Relaxed structures from a DFT study of interstitial Mn in SrTiO3 (Pm-3m)

They can include metastable forms and reference structures, such as a clean host or a free molecule. Learned potentials proposed many of the starting structures, and made any amorphous part.

A periodic cell (MnO36Sr12Ti12, charge +7), relaxed in r2SCAN with forces of up to 0.33 eV/Å left:
61
Lattice="3.9067 7.8133 3.9067 3.9067 3.9067 -7.8133 -3.9067 7.8133 -3.9067" pbc="T T T"
Ti 1.962 9.757 -9.696
O 1.893 11.732 -9.614
O 2.156 15.463 -9.233
Sr 3.89 7.823 -7.828
Sr 0.053 7.854 -7.808
O 2.028 9.742 -7.767
Sr -0.067 11.67 -7.82
O 1.377 13.764 -7.748
Mn 2.164 15.239 -7.399
O 3.371 14.362 -6.51
Ti 1.932 5.869 -5.967
O 3.873 5.937 -6.019
O 1.343 15.56 -5.953
O 1.827 7.798 -5.881
Ti 1.966 9.724 -5.872
Ti -1.865 9.788 -5.853
O 0.011 9.909 -5.906
O 2.216 11.718 -5.876
O 0.026 5.789 -5.794
O -1.848 7.831 -5.849
O 3.915 17.479 -5.782
O 3.95 9.582 -5.688
O 5.762 11.65 -5.746
O -0.071 13.386 -5.631
Ti 1.745 13.434 -5.642
Sr 3.427 7.809 -3.964
O 5.628 13.677 -3.968
Sr 0.069 3.936 -3.92
O 1.976 5.778 -3.884
O -1.864 5.979 -3.868
Sr -3.848 7.762 -3.904
Sr -0.003 7.78 -3.88
O 1.837 9.735 -3.889
O -1.868 9.786 -3.859
O 2.133 13.751 -3.919
Sr -0.022 11.616 -3.764
Sr 3.889 11.66 -3.846
O 6.093 9.22 -3.74
O 5.919 11.667 -2.062
O 1.799 3.849 -1.955
Ti 1.877 5.796 -1.973
Ti -1.994 9.65 -2.043
Ti 1.951 9.722 -1.958
O 3.921 9.811 -2.033
O 2.044 11.706 -2.033
O -1.851 3.884 -1.95
O 0.003 5.919 -1.901
O 2.015 7.748 -1.882
O 0.04 13.683 -1.94
Ti 2.06 13.778 -1.942
O -0.011 9.71 -1.822
Ti 5.852 9.863 -1.84
Sr 0.665 11.893 -0.158
Sr 0.067 7.777 -0.025
O 5.808 9.702 0.002
O 1.905 5.685 0.131
Sr 3.839 7.788 0.065
O 2.006 9.714 0.054
Ti 1.946 5.877 1.937
Ti 2.157 9.771 1.965
O 3.924 9.62 2.075

A periodic cell (MnO36Sr12Ti12, charge +5, atomic moments summing to 1.9 μB), relaxed in r2SCAN with forces of up to 0.31 eV/Å left:
61
Lattice="3.9067 7.8133 3.9067 3.9067 3.9067 -7.8133 -3.9067 7.8133 -3.9067" pbc="T T T"
Sr 0.014 11.724 -11.641
O 1.839 11.669 -9.755
Ti 1.865 9.715 -9.717
Sr -0.015 11.528 -7.966
O 2.018 5.854 -7.806
Sr 3.914 7.722 -7.795
O 1.85 9.696 -7.833
O -1.925 9.757 -7.802
O 2.166 13.752 -7.825
Sr -0.008 7.834 -7.742
O 0.026 13.289 -6.371
O 3.99 9.628 -6.076
Ti 2.198 13.469 -5.992
Ti 1.912 5.836 -5.93
O -1.855 7.813 -5.882
O 1.895 7.764 -5.866
Ti 2.048 9.684 -5.878
O 2.226 11.667 -5.906
O 3.847 17.367 -5.933
O 3.924 5.875 -5.789
Ti -1.83 9.786 -5.783
O 0.048 9.858 -5.819
O 5.786 11.714 -5.84
Ti 5.878 13.724 -5.795
O 1.327 15.479 -5.751
Ti 5.94 9.724 -5.747
O 3.915 13.869 -5.681
Sr 3.928 7.798 -4.109
O 1.392 13.665 -4.149
O 1.67 5.787 -3.979
Sr -0.026 7.814 -3.958
O -1.811 5.839 -3.931
O 5.753 9.623 -3.904
O -1.914 9.698 -3.889
O 2.087 9.7 -3.94
Sr 3.964 11.636 -3.897
Sr 0.048 11.54 -3.841
Ti 1.713 5.723 -2.165
O 3.846 13.567 -2.204
O -1.805 11.703 -2.068
O -1.856 3.905 -2.001
O 2.477 7.612 -1.995
O 0.091 9.506 -2.016
Ti -1.941 9.694 -1.968
Ti 1.991 9.778 -1.957
O 1.839 11.687 -2.003
O 5.946 11.661 -2.007
O 1.879 3.908 -1.886
Ti 5.776 9.8 -1.911
O 3.902 9.946 -1.879
Ti 1.946 13.674 -1.86
O 0.023 2.003 -1.822
O -0.006 5.969 -1.789
O 0.022 13.792 -1.764
Mn 3.906 6.6 -1.263
O 2.595 5.974 -0.21
Sr 0.068 11.702 -0.05
Sr 0.123 7.757 -0.023
O 1.935 9.718 0.016
Sr 3.815 11.677 -0.043
Sr 3.934 8.205 0.55

A periodic cell (MnO36Sr12Ti12, charge +5, atomic moments summing to 2 μB), relaxed in r2SCAN with forces of up to 0.44 eV/Å left:
61
Lattice="3.9067 7.8133 3.9067 3.9067 3.9067 -7.8133 -3.9067 7.8133 -3.9067" pbc="T T T"
Ti 1.832 9.72 -9.792
O 1.785 11.69 -9.758
Ti 1.815 13.548 -9.75
Sr 0.04 7.842 -7.809
Sr 3.787 7.764 -7.8
O 1.982 9.803 -7.815
Sr -0.063 11.67 -7.805
O 1.734 13.605 -7.787
O 3.961 13.998 -6.122
Ti 1.96 9.699 -5.958
Ti 2.152 13.877 -6.035
O 2.067 3.913 -5.856
O 3.856 5.957 -5.93
Ti -2.009 9.755 -5.94
Ti 5.809 9.775 -5.86
O -0.043 9.892 -5.928
O 5.736 11.788 -5.934
O 1.66 15.622 -5.858
O 5.81 7.819 -5.759
O 3.887 9.66 -5.797
O 2.448 11.785 -5.784
O 3.872 17.403 -5.819
O 0.036 5.77 -5.658
Ti 1.933 5.847 -5.749
O 1.85 7.863 -5.744
O 0.478 13.039 -5.167
Mn 1.653 12.056 -4.224
Sr 3.905 7.842 -3.979
O 1.716 10.209 -4.036
Sr -0.082 7.858 -3.928
O -2.088 9.616 -3.939
O 5.945 9.804 -3.926
Sr 4.314 11.724 -3.864
Sr 7.779 11.739 -3.931
O 2.476 13.611 -3.946
O 5.794 13.741 -3.931
O 2.183 5.829 -3.829
Sr -0.74 11.509 -3.781
O 1.722 11.851 -2.386
O -0.032 6.043 -2.083
O 3.848 9.95 -2.124
O 0.008 13.771 -2.07
O 2.046 15.622 -2.09
Ti 1.728 5.849 -1.962
O 2.079 7.852 -2.047
O -0.068 9.695 -1.957
Ti 5.8 9.785 -1.955
O 1.784 3.918 -1.946
O -1.771 3.963 -1.947
Ti 1.913 9.721 -1.941
Ti 1.956 13.792 -1.897
O 1.992 9.921 -0.132
Sr -0.009 11.807 -0.15
O 1.86 5.89 -0.039
Sr 0.005 7.824 -0.041
Sr 3.833 7.806 0.014
O 5.766 9.795 -0.046
Sr 3.89 11.696 0.009
O 1.855 13.655 -0.049
O 3.873 9.659 1.893
Ti 1.981 9.809 1.96

A periodic cell (MnO36Sr12Ti12, charge +5), relaxed in r2SCAN with forces of up to 0.46 eV/Å left:
61
Lattice="3.9067 7.8133 3.9067 3.9067 3.9067 -7.8133 -3.9067 7.8133 -3.9067" pbc="T T T"
Ti 1.826 9.714 -9.783
O 1.785 11.684 -9.754
Ti 1.819 13.548 -9.759
Sr 0.04 7.842 -7.796
Sr 3.793 7.761 -7.793
O 1.976 9.787 -7.812
Sr -0.068 11.662 -7.804
O 1.733 13.594 -7.782
O 3.96 13.994 -6.119
Ti 1.942 9.679 -5.953
Ti 2.154 13.884 -6.043
O 3.852 5.953 -5.925
Ti -1.999 9.761 -5.934
Ti 5.812 9.775 -5.855
O -0.044 9.886 -5.931
O 5.731 11.786 -5.937
O 1.666 15.621 -5.855
O 2.065 3.915 -5.848
Ti 1.932 5.838 -5.751
O 5.804 7.816 -5.755
O 3.874 9.669 -5.795
O 2.454 11.759 -5.796
O 3.866 17.4 -5.815
O 0.022 5.77 -5.668
O 1.839 7.856 -5.73
O 0.5 13.02 -5.18
Mn 1.679 12.091 -4.279
Sr 3.904 7.85 -3.983
O 1.746 10.245 -4.031
Sr -0.094 7.863 -3.925
O -2.082 9.624 -3.935
O 5.952 9.809 -3.926
Sr 4.315 11.724 -3.856
Sr 7.775 11.746 -3.923
O 2.457 13.627 -3.925
O 5.791 13.744 -3.93
O 2.177 5.831 -3.832
Sr -0.705 11.527 -3.773
O 1.765 11.846 -2.434
O -0.042 6.038 -2.084
O 2.073 7.858 -2.053
O 3.859 9.935 -2.118
O -0.003 13.772 -2.076
O 2.034 15.623 -2.074
Ti 1.72 5.853 -1.963
Ti 5.798 9.794 -1.954
O 1.785 3.923 -1.945
O -1.778 3.956 -1.948
O -0.067 9.692 -1.947
Ti 1.918 9.733 -1.948
Ti 1.934 13.79 -1.885
Sr -0.004 11.808 -0.167
O 1.993 9.933 -0.135
O 1.857 5.891 -0.046
Sr 0.013 7.817 -0.047
Sr 3.826 7.812 0.021
O 5.763 9.786 -0.045
Sr 3.892 11.697 0.003
O 1.841 13.641 -0.044
O 3.877 9.662 1.899
Ti 1.991 9.805 1.963

A periodic cell (MnO36Sr12Ti12, charge +5, atomic moments summing to 3.7 μB), relaxed in r2SCAN with forces of up to 0.19 eV/Å left:
61
Lattice="3.9067 7.8133 3.9067 3.9067 3.9067 -7.8133 -3.9067 7.8133 -3.9067" pbc="T T T"
Ti 1.834 9.739 -9.786
O 1.788 11.696 -9.756
Ti 1.832 13.563 -9.742
Sr 3.896 3.947 -7.822
Sr 0.014 7.829 -7.814
Sr 3.773 7.777 -7.802
O 1.979 9.778 -7.825
Sr -0.068 11.693 -7.775
O 1.725 13.622 -7.791
O 3.949 13.94 -6.11
Ti 1.838 9.702 -5.954
O -0.052 9.875 -5.958
Ti 2.113 13.84 -6.008
O 3.852 5.939 -5.943
Ti -2.05 9.752 -5.929
O 5.731 11.765 -5.929
O 1.692 15.611 -5.868
O 2.062 3.919 -5.836
O 1.89 7.863 -5.763
O 5.684 7.882 -5.803
O 3.899 9.687 -5.8
O 2.487 11.657 -5.805
O 3.87 17.405 -5.814
O 0.04 5.802 -5.655
Ti 1.972 5.864 -5.744
O 0.51 12.958 -5.257
Mn 1.709 11.977 -4.191
O 1.704 10.09 -4.005
Sr -0.069 7.894 -3.919
Sr 3.895 7.879 -3.944
O -2.077 9.636 -3.948
O 5.974 9.825 -3.93
O 2.444 13.608 -3.937
O 5.797 13.752 -3.938
O 2.194 5.853 -3.828
Sr -0.747 11.562 -3.784
Sr 4.36 11.754 -3.828
O 1.768 11.823 -2.31
O -0.047 6.033 -2.094
O 2.04 7.866 -2.052
O 3.861 9.925 -2.117
O -0.002 13.756 -2.107
O 2.018 15.618 -2.075
O -1.792 3.949 -1.973
O 1.765 3.918 -1.954
Ti 1.719 5.858 -1.959
Ti 1.94 9.753 -1.952
O -0.12 9.752 -1.919
Ti 5.827 9.794 -1.947
Ti 2.007 13.769 -1.901
O 1.865 5.92 -0.062
Sr 0.018 7.845 -0.054
O 5.757 9.776 -0.05
O 1.991 9.898 -0.121
Sr -0.001 11.797 -0.146
Sr 3.85 7.811 -0.016
Sr 3.889 11.701 -0.01
O 1.837 13.662 -0.047
O 3.863 9.649 1.894
Ti 1.956 9.841 1.949
Ti 2.022 5.951 1.958

A periodic cell (MnO36Sr12Ti12, charge +4, atomic moments summing to 1 μB), relaxed in r2SCAN with forces of up to 0.39 eV/Å left:
61
Lattice="3.9067 7.8133 3.9067 3.9067 3.9067 -7.8133 -3.9067 7.8133 -3.9067" pbc="T T T"
Ti 1.832 9.729 -9.792
O 1.774 11.693 -9.756
Ti 1.831 13.564 -9.753
Sr 0.039 7.838 -7.804
Sr 3.784 7.768 -7.793
O 1.993 9.792 -7.82
Sr -0.051 11.683 -7.792
O 1.741 13.618 -7.792
O 3.952 13.96 -6.095
Ti 2.11 13.858 -6.009
O 2.076 3.92 -5.856
O 3.862 5.969 -5.934
Ti 1.959 9.71 -5.944
Ti -2.008 9.751 -5.939
Ti 5.816 9.779 -5.858
O -0.053 9.899 -5.946
O 5.73 11.782 -5.938
O 1.681 15.633 -5.881
Ti 1.939 5.854 -5.754
O 5.828 7.817 -5.755
O 1.845 7.857 -5.757
O 3.891 9.65 -5.799
O 2.405 11.748 -5.814
O 3.872 17.399 -5.814
O 0.043 5.778 -5.649
O 0.475 13.076 -5.2
Mn 1.671 12.011 -4.199
Sr 3.9 7.852 -3.981
O 1.729 10.132 -4.018
Sr -0.081 7.878 -3.936
O -2.076 9.633 -3.942
O 5.952 9.818 -3.932
Sr 4.31 11.737 -3.858
O 2.433 13.635 -3.918
O 5.796 13.738 -3.934
O 2.198 5.835 -3.833
Sr -0.744 11.538 -3.796
O 1.754 11.829 -2.332
O -0.034 6.056 -2.101
O 3.867 9.947 -2.12
O -0.003 13.783 -2.084
O 2.044 15.625 -2.07
O 1.767 3.925 -1.954
O -1.77 3.959 -1.954
Ti 1.728 5.862 -1.969
O 2.093 7.852 -2.045
Ti 1.921 9.737 -1.955
Ti 5.806 9.791 -1.953
O -0.067 9.681 -1.936
Ti 1.944 13.775 -1.906
O 5.757 9.79 -0.05
O 1.993 9.914 -0.127
Sr -0.006 11.791 -0.144
O 1.84 5.894 -0.047
Sr 0.001 7.828 -0.037
Sr 3.844 7.795 -0.004
Sr 3.883 11.699 -0.001
O 1.84 13.649 -0.045
O 3.872 9.651 1.896
Ti 1.973 9.809 1.946
Sr 3.886 7.84 3.884

A periodic cell (MnO36Sr12Ti12, charge +4, atomic moments summing to 2.9 μB), relaxed in r2SCAN with forces of up to 0.24 eV/Å left:
61
Lattice="3.9067 7.8133 3.9067 3.9067 3.9067 -7.8133 -3.9067 7.8133 -3.9067" pbc="T T T"
Ti 1.834 9.731 -9.786
O 1.77 11.695 -9.752
Ti 1.831 13.567 -9.753
Sr 0.037 7.836 -7.801
Sr 3.787 7.77 -7.793
O 1.994 9.788 -7.819
Sr -0.054 11.68 -7.78
O 1.734 13.624 -7.795
O 3.95 13.968 -6.103
Ti 2.108 13.853 -6.017
O 2.076 3.916 -5.858
O 3.86 5.967 -5.935
Ti 1.96 9.716 -5.939
Ti -2.008 9.752 -5.94
Ti 5.818 9.78 -5.86
O -0.052 9.896 -5.949
O 5.73 11.779 -5.935
O 1.678 15.628 -5.876
Ti 1.938 5.855 -5.756
O 5.827 7.817 -5.765
O 1.847 7.858 -5.761
O 3.891 9.652 -5.798
O 2.41 11.756 -5.819
O 3.874 17.396 -5.812
O 0.04 5.777 -5.647
O 0.468 13.07 -5.211
Mn 1.685 12.02 -4.194
Sr 3.902 7.86 -3.985
O 1.717 10.125 -4.016
Sr -0.073 7.885 -3.937
O -2.076 9.632 -3.94
O 5.956 9.818 -3.931
Sr 4.319 11.735 -3.863
O 2.445 13.63 -3.921
O 5.795 13.741 -3.936
O 2.195 5.836 -3.834
Sr -0.732 11.538 -3.8
O 1.74 11.827 -2.302
O -0.032 6.057 -2.102
O 3.867 9.946 -2.123
O -0.002 13.787 -2.088
O 2.042 15.623 -2.07
O 1.764 3.925 -1.953
O -1.772 3.958 -1.957
Ti 1.731 5.862 -1.965
O 2.094 7.851 -2.048
Ti 1.918 9.741 -1.956
Ti 5.808 9.786 -1.95
O -0.071 9.675 -1.935
Ti 1.944 13.768 -1.902
Sr -0.005 11.791 -0.155
O 5.753 9.786 -0.05
O 1.997 9.909 -0.127
O 1.839 5.891 -0.045
Sr 0.008 7.829 -0.033
Sr 3.835 7.794 -0.002
Sr 3.882 11.696 -0.002
O 1.839 13.661 -0.041
O 3.872 9.652 1.898
Ti 1.969 9.808 1.943
Sr 3.883 7.843 3.881

A periodic cell (MnO36Sr12Ti12, charge +7), relaxed in r2SCAN with forces of up to 0.42 eV/Å left:
61
Lattice="3.9067 7.8133 3.9067 3.9067 3.9067 -7.8133 -3.9067 7.8133 -3.9067" pbc="T T T"
Sr 0.031 11.691 -11.636
Ti 1.844 13.705 -9.761
O -0.004 9.771 -9.722
O 1.99 9.544 -7.879
Sr 3.951 7.845 -7.752
Sr 3.838 11.524 -7.843
Sr 0.003 11.72 -7.811
O 1.828 13.752 -7.836
Sr 3.42 16.065 -7.799
O 4.125 13.721 -6.524
O 3.941 5.863 -5.999
Ti 1.935 9.741 -5.966
O 0.014 9.774 -5.988
O 2.046 11.719 -6.011
O 1.992 3.923 -5.877
O 3.899 9.735 -5.871
Ti 5.791 9.785 -5.919
Ti 1.872 13.643 -5.896
Ti 1.881 5.876 -5.777
Ti -1.857 9.787 -5.777
O 0.036 13.663 -5.793
O 2.005 15.604 -5.79
O -0.006 5.764 -5.732
O 1.946 7.812 -5.719
O 5.852 11.749 -5.726
Ti 6.052 13.551 -5.579
Sr -0.016 7.753 -3.954
Sr 3.895 7.761 -3.967
Sr 0.201 3.945 -3.865
O 2.065 5.782 -3.885
O -2.02 5.986 -3.9
O 5.766 9.862 -3.923
O 1.803 9.97 -3.933
Sr 3.938 11.68 -3.918
Sr -0.024 11.779 -3.933
O 2.101 13.522 -3.903
O 5.65 13.851 -3.881
Sr 3.837 15.674 -3.889
O -1.678 9.699 -3.847
Ti 2.092 9.597 -2.228
O 1.872 7.802 -2.137
O 3.892 9.782 -2.085
O -0.007 5.739 -1.998
Ti -1.96 5.941 -1.996
O -1.927 11.73 -2.016
O 0.03 13.631 -2.006
O 1.975 15.599 -1.991
O 2.002 3.896 -1.857
Ti 1.92 5.798 -1.948
O -1.874 7.796 -1.878
Ti 1.94 13.743 -1.928
Ti 5.863 9.833 -1.842
O 0.039 2.007 -1.686
O 0.218 9.838 -1.277
O 1.897 11.524 -1.28
O 1.941 5.978 -0.016
Sr 4.103 7.634 -0.002
O 2.419 9.332 0.017
O 5.75 9.793 0.034
Mn 1.274 10.457 0.002
O 1.877 11.524 1.308

A periodic cell (MnO36Sr12Ti12, charge +5, atomic moments summing to 1.9 μB), relaxed in r2SCAN with forces of up to 0.31 eV/Å left:
61
Lattice="3.9067 7.8133 3.9067 3.9067 3.9067 -7.8133 -3.9067 7.8133 -3.9067" pbc="T T T"
O 0.006 9.83 -9.73
O 1.967 11.915 -9.277
O 2.057 9.586 -7.859
Sr -0.138 11.683 -7.886
Mn 2.703 12.934 -7.855
O 1.536 14.097 -7.876
Sr 0.032 7.881 -7.816
O 2.079 11.883 -6.527
O 3.721 13.662 -6.44
O 3.852 5.888 -6.212
Ti 1.867 5.844 -5.99
Ti -1.889 9.75 -5.971
O 0.022 9.882 -6.035
Ti 1.969 9.693 -5.926
O -0.007 5.829 -5.752
O 1.899 7.838 -5.82
O 3.91 9.754 -5.846
O 5.839 11.7 -5.823
O 0.044 13.598 -5.79
O 1.958 15.668 -5.662
Ti 1.874 13.853 -5.65
O 2.086 5.804 -3.977
O -1.733 9.603 -3.963
O 1.821 9.925 -3.952
Sr 3.936 11.67 -3.959
O 5.573 13.759 -4.007
O -1.991 6.096 -3.876
Sr 0.07 7.775 -3.923
Sr 3.742 7.967 -3.939
O 5.91 9.639 -3.922
Sr -0.008 11.748 -3.933
O 2.103 13.482 -3.915
Ti -2.15 9.853 -2.243
Ti 2.003 5.784 -2.104
O 1.965 7.819 -2.057
O 3.89 9.816 -2.092
O -1.872 11.683 -2.105
O 5.857 11.74 -2.106
O 1.999 15.634 -2.141
O 1.909 3.888 -1.951
O 0.028 5.878 -2.037
Ti 5.89 9.822 -1.987
O 0.03 13.723 -1.976
Ti -1.926 5.803 -1.926
Ti 2.05 9.791 -1.93
Ti 1.978 13.691 -1.875
O -0.019 1.927 -1.82
O 1.863 11.719 -1.825
O -0.15 9.653 -1.366
Sr -0.018 3.917 -0.136
O 2.079 5.767 -0.017
Sr 0.522 7.343 -0.043
Sr 3.931 7.842 0.039
O 2.166 9.658 -0.015
O 5.74 9.89 -0.043
Sr 3.908 11.724 -0.027
Sr 0.07 11.869 0.002
O 1.931 11.739 1.805
Ti 2.041 9.733 1.882
Ti 2.036 5.808 1.98
Sr 3.862 7.781 3.819

A periodic cell (MnO78Sr26Ti26, charge +3, atomic moments summing to 3.8 μB), relaxed in r2SCAN:
131
Lattice="11.72 3.9067 0 0 11.72 -3.9067 3.9067 0 11.72" pbc="T T T"
O 1.906 11.722 -2.061
O 0.007 5.901 -1.951
O 1.99 7.829 -1.997
O 3.908 9.825 -1.958
Ti 9.775 9.757 -1.953
O 11.712 13.657 -1.987
O 5.8 7.814 -1.941
Ti 1.962 9.687 -1.864
Ti 5.897 9.735 -1.931
O 7.826 9.694 -1.93
O 5.949 11.715 -1.93
O 9.727 11.713 -1.95
Ti 9.747 13.643 -1.911
O 7.811 13.702 -1.871
O 1.939 1.848 -0.002
Sr 3.933 3.911 0.007
Sr 7.722 3.916 0.01
Sr 11.122 3.9 -0.007
O 1.958 5.886 -0.013
O 5.861 5.86 0.008
O 9.703 5.881 0
Sr 3.933 7.791 0.024
Sr 7.817 7.799 0.014
Sr 11.684 7.81 0.008
O 1.936 9.807 -0.015
O 5.871 9.757 0.008
O 9.771 9.76 0.003
Sr 3.932 11.722 -0.005
Sr 7.819 11.709 0.005
Sr 11.69 11.7 0.024
O 9.799 13.659 0.01
O 3.914 1.903 1.912
O 1.981 3.897 1.9
Ti 1.947 5.907 1.94
O 11.716 5.878 1.95
O 1.938 7.823 1.93
O 11.724 9.74 1.947
O 3.905 9.756 1.93
Ti 5.856 9.77 1.925
Ti 9.759 9.771 1.945
O 5.843 11.719 1.949
O 7.808 13.661 1.936
Ti 5.888 1.987 1.985
Ti 1.955 2.05 2.039
O 5.841 3.911 1.969
O 9.732 3.912 1.984
O 3.903 5.876 1.952
Ti 5.852 5.878 1.97
O 7.797 5.868 1.982
Ti 9.739 5.892 1.994
O 5.859 7.823 1.98
O 9.743 7.818 1.96
Ti 1.951 9.79 1.983
O 7.806 9.78 1.974
O 1.97 11.723 1.959
O 9.781 11.718 1.964
Ti 9.767 13.675 1.954
O 11.726 13.689 1.972
O 1.976 1.92 3.89
O 5.822 1.963 3.918
Sr 3.925 3.935 3.923
Sr 7.827 3.919 3.912
Sr 11.688 3.913 3.907
O 1.965 5.854 3.886
O 5.848 5.869 3.928
O 9.758 5.873 3.913
Sr 3.887 7.788 3.891
Sr 7.827 7.796 3.898
Sr 11.705 7.833 3.916
O 5.839 9.803 3.924
O 9.776 9.757 3.901
Sr 3.881 11.72 3.912
Sr 7.844 11.716 3.908
Sr 11.706 11.711 3.902
O 9.736 13.691 3.897
O 13.713 13.666 3.896
Ti 5.862 1.933 5.831
O 11.728 5.849 5.84
O 13.675 7.807 5.834
Ti 5.855 9.673 5.775
Ti 9.792 9.736 5.82
O 11.737 9.762 5.832
Ti 13.679 9.752 5.844
O 9.803 11.718 5.83
O 13.694 11.719 5.845
O 11.723 13.648 5.778
Ti 13.642 13.643 5.828
Ti 9.783 13.706 5.819
O 3.909 1.966 5.884
O 5.876 3.9 5.884
O 9.753 3.912 5.85
O 3.91 5.847 5.863
Ti 5.865 5.816 5.874
O 7.81 5.889 5.867
Ti 9.774 5.858 5.869
Ti 13.677 5.86 5.888
O 5.833 7.826 5.914
O 9.791 7.811 5.854
O 3.901 9.821 5.903
O 7.82 9.751 5.865
O 5.911 11.722 5.967
O 5.878 1.916 7.828
Sr 3.879 3.932 7.789
Sr 7.842 3.929 7.79
Sr 11.714 3.92 7.809
O 5.856 5.838 7.827
O 9.763 5.869 7.811
O 13.664 5.873 7.806
Sr 3.879 7.811 7.807
Sr 7.848 7.819 7.806
Sr 11.715 7.83 7.8
O 9.831 9.748 7.814
O 13.672 9.77 7.807
O 5.877 9.877 7.815
Mn 5.86 11.723 7.812
Sr 8.411 11.727 7.821
Sr 11.809 11.713 7.804
O 9.861 13.691 7.813
O 13.579 13.658 7.814
Ti 5.849 2.037 9.677
O 13.586 3.915 9.743
O 11.708 5.935 9.744
Ti 13.635 5.893 9.744
O 3.907 1.898 9.773
O 7.823 1.974 9.8
O 5.824 3.894 9.81
O 9.808 3.917 9.764
O 7.807 5.822 9.764
Ti 5.86 5.862 9.767
Ti 9.757 5.871 9.767
O 13.735 7.815 9.755

A periodic cell (MnO78Sr26Ti26, charge +2, atomic moments summing to 2.9 μB), relaxed in r2SCAN:
131
Lattice="11.72 3.9067 0 0 11.72 -3.9067 3.9067 0 11.72" pbc="T T T"
O 0.008 5.92 -1.952
O 2.014 7.825 -1.979
Ti 9.776 9.755 -1.952
O 1.897 11.72 -2.023
O 11.706 13.627 -1.969
O 5.788 7.811 -1.936
Ti 1.966 9.71 -1.891
Ti 5.897 9.736 -1.926
O 7.83 9.675 -1.928
O 3.922 9.828 -1.949
O 5.971 11.714 -1.917
O 9.704 11.709 -1.943
Ti 9.748 13.641 -1.914
O 7.813 13.716 -1.874
O 1.945 1.885 -0.002
O 5.959 1.987 0
Sr 3.924 3.898 0.005
Sr 7.732 3.914 0.01
Sr 11.123 3.899 -0.014
O 1.959 5.873 -0.011
O 5.865 5.855 0.007
O 9.695 5.894 -0.001
Sr 3.925 7.798 0.019
Sr 7.819 7.8 0.016
Sr 11.694 7.798 0.007
O 1.945 9.795 -0.014
O 5.878 9.753 0.012
O 9.774 9.758 0.004
Sr 3.927 11.722 -0.011
Sr 7.818 11.71 0.01
Sr 11.702 11.704 0.016
O 9.79 13.654 0.013
O 3.925 1.908 1.932
O 1.989 3.896 1.915
Ti 1.951 5.891 1.942
O 3.905 5.88 1.949
O 1.934 7.818 1.93
O 11.726 9.736 1.946
O 3.908 9.751 1.933
Ti 5.858 9.772 1.937
Ti 9.763 9.769 1.946
O 5.841 11.72 1.95
O 7.81 13.655 1.944
Ti 1.956 2.021 2.013
Ti 5.89 1.986 1.99
O 5.838 3.914 1.974
O 9.737 3.911 1.998
Ti 5.853 5.877 1.967
O 7.796 5.862 1.982
Ti 9.74 5.891 1.992
O 11.708 5.895 1.958
O 5.867 7.822 1.977
O 9.734 7.82 1.962
Ti 1.954 9.782 1.968
O 7.81 9.788 1.974
O 1.976 11.721 1.958
O 9.789 11.717 1.966
Ti 9.768 13.674 1.953
O 11.727 13.693 1.963
O 1.973 1.929 3.891
O 5.833 1.967 3.922
Sr 3.92 3.928 3.92
Sr 7.826 3.92 3.914
Sr 11.699 3.909 3.893
O 1.968 5.854 3.888
O 5.849 5.867 3.925
O 9.755 5.875 3.914
Sr 3.895 7.793 3.893
Sr 7.821 7.804 3.905
Sr 11.713 7.824 3.909
O 5.845 9.792 3.922
O 9.783 9.753 3.899
Sr 3.888 11.719 3.917
Sr 7.836 11.718 3.921
Sr 11.71 11.709 3.9
O 9.748 13.695 3.894
O 13.705 13.661 3.891
Ti 5.863 1.939 5.845
O 9.748 3.911 5.848
O 11.727 5.84 5.839
O 13.67 7.806 5.837
Ti 5.856 9.7 5.8
Ti 9.793 9.737 5.822
O 11.742 9.766 5.831
Ti 13.681 9.751 5.846
O 9.802 11.717 5.816
O 13.701 11.714 5.84
O 11.725 13.632 5.782
Ti 13.642 13.641 5.823
Ti 9.785 13.707 5.82
O 3.909 1.97 5.88
O 5.883 3.903 5.884
O 3.912 5.841 5.864
Ti 5.864 5.83 5.871
O 7.811 5.893 5.866
Ti 9.773 5.859 5.867
Ti 13.678 5.856 5.875
O 5.829 7.825 5.898
O 9.804 7.808 5.852
O 7.831 9.732 5.856
O 3.895 9.814 5.882
O 5.923 11.721 5.93
O 5.873 1.926 7.827
Sr 3.89 3.924 7.794
Sr 7.833 3.923 7.797
Sr 11.718 3.918 7.803
O 5.858 5.848 7.825
O 9.763 5.87 7.81
O 13.66 5.875 7.802
Sr 3.89 7.822 7.809
Sr 7.84 7.83 7.806
Sr 11.717 7.828 7.797
O 9.843 9.734 7.814
O 5.875 9.836 7.816
O 13.672 9.773 7.807
Mn 5.861 11.72 7.813
Sr 8.417 11.728 7.828
Sr 11.802 11.713 7.803
O 13.579 13.641 7.814
Ti 5.847 2.011 9.704
O 13.568 3.914 9.731
Ti 13.637 5.891 9.739
O 11.708 5.953 9.742
O 13.75 7.816 9.749
O 3.897 1.893 9.763
O 7.832 2.001 9.783
O 5.804 3.896 9.793
O 9.835 3.918 9.757
O 7.81 5.801 9.766
Ti 5.861 5.86 9.767
Ti 9.758 5.872 9.765
